Calculated properties

[HSE06] MgHg4Te5 (space group R3m) (remark: doubtful: the gap is so narrow that the bands may be inverted): CBM effective mass = 0.03 m₀
[LDA] rhombohedral Bi2Cu4Ca (space group R-3m): formation enthalpy = -0.09 eV/atom
[r2SCAN+D3(BJ)-ATM] rhombohedral CdSiS3 (space group R-3) (remark: without LO-TO splitting): highest Γ-point phonon frequency = 454 cm-1
[PET-MAD-S 1.6+D3(BJ) (machine-learned potential)] monoclinic ScYNa2Te4 (space group P2/m): bulk modulus = 35 GPa
[BLYP] D022 VNi3 (space group I4/mmm): mean atomic volume = 11.7 A^3/atom; vs experiment: volume = 11.31 Å³/atom (diffraction)
[r²SCAN] trigonal CaBaLi2Sb2 (space group P-3m1): CBM effective mass = 0.40 m₀
[LDA] tetragonal ZnCo2V (space group P4/mmm) (remark: without LO-TO splitting): highest Γ-point phonon frequency = 298 cm-1
[HSE06] MgLaCuZn (space group F-43m) (remark: doubtful: it includes the strain energy of another functional's geometry): formation enthalpy = -0.27 eV/atom
[HSE06] In2SiS (space group R-3m): average DOS within approximately ±0.2 eV of the Fermi level = 0.333 states/eV per atom, mean carrier speed at the Fermi energy = 9.375 10⁵ m/s
[r2SCAN+rVV10] tetragonal NiRh5 (space group P4/mmm), under an applied pressure of 4 GPa: average DOS within approximately ±0.2 eV of the Fermi level = 1.312 states/eV per atom
[r²SCAN] rhombohedral Sr2AsCl (space group R-3m), +1% isotropic strain within the (0001) plane: calculated energy band gap = 1.75 eV
[HSE06] Fe3Ge (space group Pm-3m): average DOS within approximately ±0.4 eV of the Fermi level = 0.365 states/eV per atom, spin polarization near EF = -26.19 %, largest local spin magnetic moment μ_spin = 2.995 μ_B; vs experiment: ordered moment = 2.2 μB (for Fe, magnetization and Mossbauer spectroscopy)
[PBEsol] Pb4GeSn3 (space group Amm2), -1.6% biaxial strain in the (010) plane: average DOS within approximately ±0.2 eV of the Fermi level = 0.176 states/eV per atom, energy difference ΔE with respect to the unstrained lattice = 3.831 meV per atom, average in-plane stress (tensile positive) = -1.029 GPa
[AM05] triclinic InScRb2I4Br2 (space group P-1) (remark: doubtful: it includes the strain energy of another functional's geometry): formation enthalpy = -1.36 eV/atom
[HSE06] rhombohedral Cu4CsP3 (space group R-3m) (remark: without LO-TO splitting): highest Γ-point phonon frequency = 319 cm-1
[LDA (VWN)] orthorhombic NiCoNbSi2 (space group F222): average DOS within approximately ±0.4 eV of the Fermi level = 0.652 states/eV per atom, largest local spin magnetic moment μ_spin = 0.000 μ_B